According to HSE06, a (010) slab of SnSi<sub>3</sub>CGe<sub>3</sub> [Cm, No. 8] (3.8 Å film) has a calculated VBM–CBM gap of 0.0 eV. At the LAK level, a (001) slab of KSbS<sub>2</sub> [C2/c, No. 15] (11.7 Å film) shows a calculated VBM–CBM gap of 1.7 eV. In experiments on bulk KSbS2 (C2/c), the band gap is 1.67 eV (polycrystal, 300 K, database entry flagged as not calculated). At the LAK level, NiPt<sub>4</sub>WMoSi<sub>5</sub> [Pm, No. 6] shows a calculated VBM–CBM gap of 0.0 eV. According to GFN1-xTB (tight binding), Ag<sub>3</sub>CuBr<sub>4</sub> [P-43m, No. 215] has a calculated VBM–CBM gap of 2.3 eV. At the r2SCAN level, NbV5Ga2 [P-4m2] shows a calculated VBM–CBM gap of 0.0 eV. At the PBE level, a (11-20) slab of zinc silicon nitride [R3m, No. 160] (9.2 Å film) shows a calculated VBM–CBM gap of 1.1 eV. At the r2SCAN level, a 2D slab of SnZrS<sub>4</sub> [P2/m, No. 10] (4 layers) shows a calculated VBM–CBM gap of 0.3 eV. According to PBEsol, ScAlMg<sub>3</sub>O<sub>6</sub> [Cm, No. 8] has a calculated VBM–CBM gap of 2.8 eV. According to PBE, a (010) slab of GaCuCoAs [Pmn2<sub>1</sub>, No. 31] (5.8 Å film) has a calculated VBM–CBM gap of 0.0 eV. According to HSE06@PBE, HfSnO4 [P21/m] has a calculated VBM–CBM gap of 4.4 eV. According to PBE, a (11-20) slab of Rh<sub>2</sub>Ir [P-3m1, No. 164] (4.1 Å film) has a calculated VBM–CBM gap of 0.0 eV. At the HSE06+D3(BJ)-ATM level, Zn<sub>2</sub>SSe [P3m1, No. 156] shows a calculated VBM–CBM gap of 2.5 eV. At the HSE06@PBE level, a (0001) slab of AlGaO<sub>3</sub> [R-3, No. 148] (8.9 Å film) shows a calculated VBM–CBM gap of 5.2 eV. Measurements on AlGaO3 (alloy, R-3c) find a band gap of 6.45 eV (film, XPS energy-loss onset). According to PBEsol, a (100) film of CoP (about 8 Å thick, with B for the outermost P) has a calculated VBM–CBM gap of 0.0 eV. At the HSE06@PBE level, GeSiO<sub>4</sub> [P2<sub>1</sub>/c, No. 14] shows a calculated VBM–CBM gap of 4.6 eV. According to PBE0@PBE, a sheet of GaS [P63mc] (3 layers) has a calculated VBM–CBM gap of 3.2 eV. Experiment gives GaS (2H hexagonal, P63/mmc) a band gap of 2.7 eV (few layers, 5 layers, spectroscopic imaging ellipsometry). According to LDA, a 2D slab of Ti<sub>2</sub>N<sub>2</sub>ClBr [Pmm2, No. 25] (1 layer) has a calculated VBM–CBM gap of 0.5 eV. At the WC level, the (11-20) surface of SnGe4STe4 [R3m] (6.3 Å film) shows a calculated VBM–CBM gap of 0.5 eV. According to vdW-DF, a (010) slab of ZnNa<sub>6</sub>Ge<sub>2</sub> [C2/m, No. 12] (10.4 Å film) has a calculated VBM–CBM gap of 0.0 eV. At the LDA (VWN) level, hafnium titanate [I4<sub>1</sub>md, No. 109] shows a calculated VBM–CBM gap of 2.3 eV. Experiment gives HfTiO4 (orthorhombic, Pbcn) an optical gap of 3.42 eV (film, annealed, indirect allowed transition, XPS Hf:Ti 0.38:0.62, optical absorption). At the PW91 level, a (0001) slab of hexagonal close-packed palladium (6.8 Å film) shows a calculated VBM–CBM gap of 0.0 eV. Experimentally, bulk Pd (Fm-3m) has a band gap of 0 eV (a metal, no gap). According to HSE06@PBE, a (110) slab of lithium metasilicate [Cmc2<sub>1</sub>, No. 36] (9.3 Å film) has a calculated VBM–CBM gap of 5.8 eV. At the PBEsol level, the (110) surface of Pb5S4Te [I4/m] (13.4 Å film) shows a calculated VBM–CBM gap of 0.8 eV. At the PBE level, a (11-20) slab of Zn<sub>3</sub>CdO<sub>4</sub> [P3m1, No. 156] (6.7 Å film) shows a calculated VBM–CBM gap of 1.1 eV. Experiment gives Zn3CdO4 (alloy, P63mc) a band gap of 2.46 eV (film, near-band-edge luminescence). At the PBE0@PBE level, a sheet of 1T-HfS2 [P-3m1] (2 layers) shows a calculated VBM–CBM gap of 2.7 eV. As measured, bulk HfS2 (1T layered, P-3m1) has a band gap of 2.0 eV. According to PBEsol, GeSiC<sub>2</sub> [R3m, No. 160] has a calculated VBM–CBM gap of 0.2 eV. At the PBEsol level, NbW4 [I4/mmm] shows a calculated VBM–CBM gap of 0.0 eV. According to PBE+D3(BJ), Sn<sub>2</sub>Ge<sub>2</sub>S<sub>7</sub>Se [P3m1, No. 156] has a calculated VBM–CBM gap of 0.0 eV. At the PBEsol level, Sn<sub>2</sub>STe [Cm, No. 8] shows a calculated VBM–CBM gap of 0.0 eV. According to PBEsol, a (0001) slab of tellurium-I (4.0 Å film) has a calculated VBM–CBM gap of 0.0 eV. In the lab, bulk Te (P3121) shows a band gap of 0.34 eV (298 K). At the HSE06 level, Ga<sub>6</sub>InAlN<sub>8</sub> [Cm, No. 8] shows a calculated VBM–CBM gap of 2.8 eV. At the HSE06 level, a (010) slab of BiCdO<sub>2</sub>Br [P2<sub>1</sub>/m, No. 11] (8.4 Å film) shows a calculated VBM–CBM gap of 4.0 eV. In the lab, BiCdO2Br (alloy, I4/mmm) shows a band gap of 2.76 eV (nanostructure, diffuse reflectance).